Computed values

| formula | space group | system | method | remark | result | experimental value |
|---|---|---|---|---|---|---|
| Ge$_{2}$Bi$_{3}$SbTe$_{8}$ | - | 2D form, -1.5% in-plane biaxial strain | MACE-MPA-0 (machine-learned potential) | - | elastic strain energy 2.901 meV/atom; average in-plane stress σ$_{2D}$ (+ tensile, − compressive) -1.344 N/m | - |
| LiNiAlF$_{6}$ | P321 | - | PBE+U | - | formation energy per atom -3.2 eV atom⁻¹ | - |
| Co$_{4}$NiSi$_{10}$ | I4/m | under biaxial strain of -2.25% in the (001) plane, other dimensions fixed | GGA-PBEsol | doubtful | elastic strain energy 17.61 meV/atom | - |
| Cd2SeTe | R3m | - | HSE06@PBE | - | computed electronic band gap 0.9 eV | - |
| B2 NiAl | Pm-3m | - | revTPSS | - | average volume per atom 12 Å3/atom | volume 11.96 Å³/atom (diffraction) |
| Pb2ZrTiO6 | P4/mmm | - | GGA-PBE | - | computed electronic band gap 2.3 eV | - |
| Co$_{4}$InTl | P$\bar{6}$m2 | at 6 GPa | CHGNet 0.3.0 (machine-learned potential) | - | average volume per atom 14 Å3/atom | - |
| In5P3As2 | R3m | - | PET-OMat-S (machine-learned potential) | - | isotropic shear modulus μ (Hill approximation) 28.61 GPa; modulus of elasticity (Hill average) 72.79 GPa; elastic constant C$_{11}$ 97.08 GPa; elastic constant C$_{12}$ 34.71 GPa; elastic constant C$_{13}$ 27.73 GPa; elastic constant C$_{33}$ 104.7 GPa | - |
| bismuth(III) telluride (Bi$_{2}$Te$_{3}$) | - | 2D form | r²SCAN | doubtful: it includes the strain energy of another functional's geometry | formation energy per atom -0.3 eV atom⁻¹ | - |
| MoReS4 | R3m | - | LDA | doubtful: it includes the strain energy of another functional's geometry | formation energy per atom -0.7 eV atom⁻¹ | - |
| CsBaBr$_{3}$ | Pnma | - | LAK | - | formation energy per atom -2.5 eV atom⁻¹ | - |
| La2O6RuSc | P4/mmm, No. 123 | - | GGA-PBEsol | - | average volume per atom 13 Å3/atom | - |
| Cu2PF | R-3m | at 2 GPa | GGA-PBEsol | - | a-axis length 2.985 Å; c 18.56 Å; density ρ 6.161 g/cm^3; average nearest-neighbor distance 2.313 Å; d$_{min}$(P–first shell) 2.310 Å; longest P–neighbour distance in the first coordination sphere 2.310 Å | - |
| Ge$_{2}$SbGaTe$_{5}$ | P3m1 | ordered P3m1 structure with 10% unlike-atom pairs | LDA | doubtful: the average over energy may be far from the value at the Fermi level itself, and can even change the other way | D(E) averaged from about 0.4 eV below to about 0.4 eV above E$_{F}$ 0.371 states/eV per atom | - |
| In$_{3}$GaAl$_{2}$N$_{6}$ | P3m1 | under biaxial strain of +1.5% in the (10$\bar{1}$0) plane, other dimensions fixed | r²SCAN | - | elastic strain energy 6.687 meV/atom; average in-plane stress (tensile positive) 5.593 GPa | - |
| Sc$_{2}$MgHfO$_{6}$ | R$\bar{3}$ | at 3 GPa | GGA-PBEsol | - | a-axis length 5.289 Å; c 14.55 Å; density ρ 5.491 g/cm^3; average nearest-neighbor distance 2.026 Å; mean distance between the magnesium site and the 6 closest atoms 2.095 Å | - |
| 2H-tungsten(IV) selenide | - | (0001)-plane biaxial strain: +4.5% | GFN1-xTB (tight binding) | - | average volume per atom 20 Å3/atom | unstrained WSe2 (P63/mmc): volume 20.15 Å³/atom (diffraction) |
| Ag$_{3}$CuI$_{4}$ | P$\bar{4}$3m | (110)-plane biaxial strain: +0.8% | PBE+D3(BJ) | - | computed electronic band gap 1.1 eV | - |
| hexagonal chromium disilicide | - | - | GGA-PBE | - | lowest ω$_{opt}$(Γ) (< 0 if imaginary) 202.4 1/cm | - |
| Cs$_{2}$FI | R$\bar{3}$m | at 3 GPa | PBE0@PBE | - | computed lowest direct bandgap 5.492 eV | - |
| RuIn$_{3}$ | P4$_{2}$/mnm | uniaxially strained by -1.5% along [110] | GGA-PBE | doubtful: the gap is so narrow that the bands may be inverted | effective mass of electrons 0.78 mₑ | - |
| w-boron nitride | - | - | GGA-PBE | - | isotropic shear modulus μ (Hill approximation) 383.1 GPa; modulus of elasticity (Hill average) 856.5 GPa; elastic constant C$_{11}$ 926.7 GPa; elastic constant C$_{12}$ 129.3 GPa; elastic constant C$_{13}$ 58.47 GPa | BN (cubic, F-43m): shear modulus 409 GPa; BN (hexagonal, P63/mmc): Young's modulus 84 GPa (ceramic) |
| NbPS | Immm | uniaxially strained by +1% along [100] | MACE-MPA-0 (machine-learned potential) | - | elastic strain energy 0.661 meV/atom; uniaxial stress (tension positive) 1.300 GPa | - |
| NbSTe | P$\bar{6}$m2 | - | r²SCAN | - | D(E) averaged from about 0.2 eV below to about 0.2 eV above E$_{F}$ 1.155 states/eV per atom | - |
| Sc$_{4}$InN$_{5}$ | I4/mmm | (001)-plane biaxial strain: +1.5% | mBJ | - | computed electronic band gap 1.3 eV | - |
| Zr$_{2}$SiN$_{4}$ | Pm | - | SevenNet-l3i5+D3(BJ) (machine-learned potential) | doubtful: it relaxed to a cell whose proportions differ from the given one's by over 8%; without LO-TO splitting | highest Γ-point phonon frequency 977 1/cm | - |
| spinel MgRh2O4 | Fd-3m | - | CHGNet 0.3.0 (machine-learned potential) | - | B$_{0}$ 136 GPa | - |
| Ge$_{2}$Si$_{3}$O$_{10}$ | C2 | - | rigid-ion Morse (force field) | - | lowest ω$_{opt}$(Γ) (< 0 if imaginary) 39.99 1/cm | - |
| zirconium(IV) chloride (ZrCl$_{4}$) | P2/c | uniaxially strained by -2% along [100] | optB88-vdW | doubtful | effective mass of electrons 2.46 mₑ | - |
| Ba$_{2}$HfO$_{4}$ | I4/mmm | - | GGA-PBEsol | - | average volume per atom 16 Å3/atom | - |
| Hf$_{2}$ZrC$_{3}$ | C2/m | - | r²SCAN | - | computed electronic band gap 0.0 eV | - |
| AuSbS$_{2}$ | C2/m | at 0.5 GPa | r²SCAN | - | electronic density of states at the Fermi level N(E$_{F}$) 0.204 states/eV per atom; average Fermi velocity 8.077 10⁵ m/s | - |